RbKNaTaSe4 in I-4, #82 / evGW0@r2SCAN / calculated band gap 4.21 eV
scheelite-type yttrium orthovanadate in I4_1/a, #88 / PBEsol / lowest optical phonon at the zone centre (negative if imaginary) 148.7 cm⁻¹ / mean lattice thermal conductivity at 300 K 6.486 W/(m K) / lattice thermal conductivity across the c axis at 300 K 6.872 W/(m K) / lattice thermal conductivity along the c axis at 300 K 5.714 W/(m K) / mean lattice thermal conductivity at 300 K with a single isotope of each element 6.489 W/(m K) [experiment: YVO4 (I41/amd): thermal conductivity = 7 W/(m K) (single crystal, along a, undoped, approximate literature average), thermal conductivity = 8.9 W/(m K) (in the basal plane, 295 K, quasi-one-dimensional flash method), thermal conductivity = 12.1 W/(m K) (along c, 295 K, quasi-one-dimensional flash method)]
V2MoWO10 in P-4 / rVV10 (remark: not the ground state) / energy of formation -2.34 eV per atom
Ni8Ga in I4/mmm, #139 / r2SCAN / density of states within about 0.2 eV of the Fermi level 1.007 states/eV per atom / spin polarisation near the Fermi level -62.78 % / largest spin moment on one atom 0.609 μB
InAl3Sb2P2 in P3m1, +1% uniaxial strain along [1-100] / HSE06 / lowest optical phonon at the zone centre (negative if imaginary) 42.97 cm⁻¹
GaBAsSb in I212121 / PBEsol / calculated band gap 0.31 eV
HfWB2 in Amm2 / r2SCAN / density of states within about 0.2 eV of the Fermi level 0.155 states/eV per atom / mean Fermi velocity 5.228 10⁵ m/s / Drude plasma energy (mean over directions) 3.320 eV / resistivity times mean free path, ρλ (mean over directions) 27.14 10⁻¹⁶ Ω m²
InAl2P3 in Imm2, #44 / r2SCAN / calculated band gap 1.84 eV
Mg3ZnO4 in P-6m2, #187 / PBEsol (remark: without LO-TO splitting) / top optical phonon 573 cm⁻¹
scandium niobate (ScNbO4) in C2/m, #12 / PBEsol / volume 13.6 Å³ per atom
Cu3AsSe3S in R3m, #160, pressurized to 4 GPa / HSE06 / volume 19.7 Å³ per atom
YPd5Si in P4/mmm, #123 / PET-OMAD-S (machine-learned potential) / shear modulus (Hill average) 60.15 GPa / Young's modulus (Hill average) 159.3 GPa / elastic constant C11 220.2 GPa / elastic constant C12 132.1 GPa / elastic constant C13 104.9 GPa / elastic constant C33 238.2 GPa